First-principles data

Ca3SnI8 (R-3m) by r²SCAN+rVV10 → mean atoms-in-molecules (AIM) basin volume for Ca 14.5 Å^3, mean atoms-in-molecules (AIM) basin volume for Sn 25.1 Å^3, mean atoms-in-molecules (AIM) basin volume for I 51.6 Å^3
PbInAlCl6 (No. 149) by r²SCAN with spin–orbit coupling → r2SCAN gap with SOC 2.91 eV
BaMgZnAl2 (No. 44) by r²SCAN → L* 80, a* coordinate in CIELAB color space 1, colour coordinate b* 3, CIE 1976 a,b chroma 3
C10H15As5Cu2FeI2 (No. 2) by r²SCAN+rVV10 shifted to the HSE06 gap → calculated absorption edge offset above E_g 0.13 eV, direct optical absorption onset E_onset at 10 μm⁻¹ 2.92 eV, direct optical absorption coefficient α at λ = 589 nm 0.00 per μm, ideal solar conversion efficiency of a 0.5 micron thick PV cell without phonon-assisted absorption 8.9 %
C7H8MnO7 (P3221) by r²SCAN+rVV10 → average spin moment m_s per Mn site including the moments it induces 5 Bohr magnetons
Sr4InBi (No. 59) by r²SCAN → Sr 4d partial density of states at the Fermi level per eV per Sr atom 0.10, In 5s partial density of states at the Fermi level per eV per In atom 0.004, In 5p partial density of states at the Fermi level per eV per In atom 0.13, Bi 6s partial density of states at the Fermi level per eV per Bi atom 0.004, Bi 6p partial density of states at the Fermi level per eV per Bi atom 0.033
DyTi2Ga4 (No. 139) by r²SCAN → non-4f contribution to the total magnetic moment 0.00 μB per formula unit
orthorhombic FeSe2 by r²SCAN → average volume per atom 16.4 Å³/atom [experimental value: volume = 16.52 Å³/atom (198 K, diffraction)]